Calculated properties

crystal & symmetry & measured & functional & remark & energy of formation [eV per atom] \\
\hline
ferrosilite (iron(II) metasilicate) & Pbca, orthorhombic & formation enthalpy = -2388.8 kJ/mol for Fe2Si2O6 (ferrosilite, 298 K) & PBE+D3 & D3 may have made this false; it relaxed far from the starting structure & -2.06 \\
cubic PdSc & Pm-3m, cubic & formation enthalpy = -178.6 kJ/mol (powder, direct synthesis calorimetry) & r²SCANh & - & -0.95 \\